First-principles data

r2SCAN+rVV10 run on cubic Ta3VC4 (Pm-3m, no. 221) (remark: doubtful: it includes the strain energy of another functional's geometry) finished: E_f = -0.66 eV per atom
WC run on cubic ordered Mg0.25Cd0.75Se (P-43m, no. 215) finished: E_f = -0.73 eV per atom
PBEsol run on SnZn3SSe3 (Pmm2) finished: E_f = -0.50 eV per atom
r²SCAN run on orthorhombic TaCoSi (Cmcm, no. 63) finished: E_f = -0.60 eV per atom
mBEEF run on rhombohedral Sc2SnP (R-3m, no. 166) finished: E_f = -1.12 eV per atom
PET-MAD-S 1.6 (machine-learned potential) run on tetragonal In2BP3 (I-4m2, no. 119) finished: E_f = -0.06 eV per atom
SCAN run on orthorhombic TiWO5 (Amm2, no. 38) (remark: doubtful: it includes the strain energy of another functional's geometry) finished: E_f = -2.63 eV per atom
HSE06 run on tetragonal HfRhPdZn (I-4m2, no. 119) finished: E_f = -0.92 eV per atom
PET-OMAD-S (machine-learned potential) run on SrIn4Bi2 (C2/m) finished: E_f = -0.24 eV per atom
PBEsol run on WPd6Zn (P4/mmm) finished: E_f = -0.26 eV per atom
PBEsol run on monoclinic CdHgZn2Te2Se2 (P2, no. 3) finished: E_f = -0.40 eV per atom
PBEsol run on monoclinic Ga3BN2As2 (Cm, no. 8) finished: E_f = -0.17 eV per atom
r²SCAN run on tetragonal Ti2Ru3PtAl2 (I-4m2, no. 119) finished: E_f = -0.98 eV per atom
SG4 run on rhombohedral Cd3Hg2S4Se (R3m, no. 160) finished: E_f = -0.38 eV per atom
PBEsol run on monoclinic Lu2Si2Se7 (C2/m, no. 12) finished: E_f = -0.83 eV per atom
rVV10 run on monoclinic bismuth oxide iodide (C2/m, no. 12) finished: E_f = -1.12 eV per atom
LDA run on tetragonal ordered Sc0.5In0.5N (I4_1/amd, no. 141) (remark: doubtful: it includes the strain energy of another functional's geometry) finished: E_f = -1.12 eV per atom
PET-OMat-S (machine-learned potential) run on monoclinic In2GaAsSb2 (Cm, no. 8) finished: E_f = 0.02 eV per atom
PBEsol run on tetragonal Na2Ca2PAs (P4mm, no. 99) finished: E_f = -0.72 eV per atom
PBEsol run on tetragonal thallium gallium sulfide (I4/mcm, no. 140) finished: E_f = -0.57 eV per atom
HSE06 run on AlNbO4 (P2/c) finished: E_f = -2.91 eV per atom
r2SCAN+D3(BJ)-ATM run on K3Ta2SbO9 (P-3m1) finished: E_f = -2.58 eV per atom
SevenNet-l3i5 (machine-learned potential) run on MgNbZnNi (F-43m) finished: E_f = -0.01 eV per atom
r2SCAN+D3(BJ) run on SnTeHBr (R3m) finished: E_f = -0.03 eV per atom
BLYP run on trigonal NaScCdCl6 (P3, no. 143) finished: E_f = -1.73 eV per atom
PBEsol+D3 run on tetragonal Cu3SbSe4 (I-42m, no. 121) (remark: doubtful: it includes the strain energy of another functional's geometry) finished: E_f = -0.13 eV per atom [measured: formation enthalpy = -178.6 kJ/mol (powder, 298 K, EMF)]
SOGGA run on tetragonal Co5SbTe2 (I4/mmm, no. 139) (remark: doubtful: it includes the strain energy of another functional's geometry) finished: E_f = -0.03 eV per atom
HSE06 run on tetragonal Cs2TeCl4I2 (I4/m, no. 87) (remark: doubtful: it includes the strain energy of another functional's geometry) finished: E_f = -1.21 eV per atom
SevenNet-l3i5 (machine-learned potential) run on orthorhombic K3Na2AgTe3 (Amm2, no. 38) finished: E_f = -0.87 eV per atom
PBEsol run on triclinic Sc4La3BiO12 (P1, no. 1) finished: E_f = -3.29 eV per atom
r²SCAN run on triclinic SrCuAgSnSSe3 (P1, no. 1) finished: E_f = -0.83 eV per atom
r²SCAN run on orthorhombic ordered Sc0.6Al0.4N (Immm, no. 71) finished: E_f = -1.84 eV per atom